Computed values

With r²SCAN+rVV10, we obtain for monoclinic ZrMo$_{2}$O$_{7}$ (space group P2$_{1}$/c) a V/N of 11.7 A^3/atom.
Calculations on Li4Mn4CN2S (space group Pnc2) with r2SCAN meta-GGA yield a V/N of 12.0 A^3/atom.
Calculations on monoclinic V(AsO$_{4}$)F (space group Cm) with r²SCAN+U+rVV10 yield a V/N of 15.4 A^3/atom.
Calculations on tetragonal SrW$_{5}$Si$_{3}$ (space group I4/mmm) with r2SCAN meta-GGA yield a V/N of 17.8 A^3/atom.
With r2SCAN meta-GGA, we obtain for rhombohedral MoCo$_{3}$Ni$_{3}$ (space group R3) a V/N of 11.3 A^3/atom.
Calculations on monoclinic HfNi$_{4}$As$_{4}$ (space group Pm) with r²SCAN+rVV10 yield a V/N of 14.4 A^3/atom.
Calculations on Co7H (space group R-3m) with r2SCAN meta-GGA yield a V/N of 9.8 A^3/atom.
In experiments on NiCO3 (R-3c), the volume is 9.05 Å³/atom (diffraction). With HSE06 hybrid DFT, we obtain for hexagonal NiCO$_{3}$ (space group P6$_{3}$22) a V/N of 9.3 A^3/atom.
Calculations on monoclinic GeWO$_{5}$ (space group P2$_{1}$/c) with r²SCAN+rVV10 yield a V/N of 10.3 A^3/atom.
With r2SCAN meta-GGA, we obtain for cubic Be$_{4}$SiN$_{4}$ (space group P$\bar{4}$3m) a V/N of 7.3 A^3/atom.
Calculations on 3R delafossite YCuO$_{2}$ with r2SCAN meta-GGA yield a V/N of 15.3 A^3/atom.
With r2SCAN meta-GGA, we obtain for orthorhombic Ti$_{4}$N (space group Cmce) a V/N of 14.7 A^3/atom.
Calculations on rhombohedral KTiO$_{2}$ (space group R$\bar{3}$m) with r2SCAN meta-GGA yield a V/N of 12.6 A^3/atom.
As measured, MnF3 (C2/c) has a volume of 12.55 Å³/atom (diffraction). With r²SCAN+U, we obtain for MnF3 (space group C2/c) a V/N of 12.7 A^3/atom.
Calculations on hexagonal MoTcO$_{5}$ (space group P$\bar{6}$2m) with r²SCAN+U yield a V/N of 15.0 A^3/atom.
Measurements on PrPt2 (Fd-3m) find a volume of 19.09 Å³/atom (diffraction). With r2SCAN meta-GGA, we obtain for PrPt2 (space group Fd-3m) a V/N of 19.7 A^3/atom.
Calculations on LiNb3V8In4 (space group Pm-3m) with r2SCAN meta-GGA yield a V/N of 17.0 A^3/atom.
In experiments on SiC (F-43m), the volume is 10.35 Å³/atom (diffraction). With r²SCAN+rVV10, we obtain for 3C-SiC a V/N of 10.3 A^3/atom.
Calculations on trigonal C$_{3}$Sb$_{5}$As (space group P$\bar{3}$) with r²SCAN+rVV10 yield a V/N of 22.6 A^3/atom.
With r2SCAN meta-GGA, we obtain for hexagonal GaMoO$_{2}$ (space group P$\bar{6}$m2) a V/N of 14.9 A^3/atom.
Calculations on monoclinic In$_{7}$Si (space group P2$_{1}$/m) with DFT (PBEsol) yield a V/N of 25.7 A^3/atom.
With r2SCAN meta-GGA, we obtain for hexagonal FeNi$_{7}$ (space group P$\bar{6}$m2) a V/N of 10.7 A^3/atom.
With r²SCAN+rVV10, we obtain for Be3Sb2P4 (space group P-1) a V/N of 19.4 A^3/atom.
Calculations on tetragonal SrMoAs$_{2}$ (space group I$\bar{4}$2d) with r²SCAN+rVV10 yield a V/N of 26.6 A^3/atom.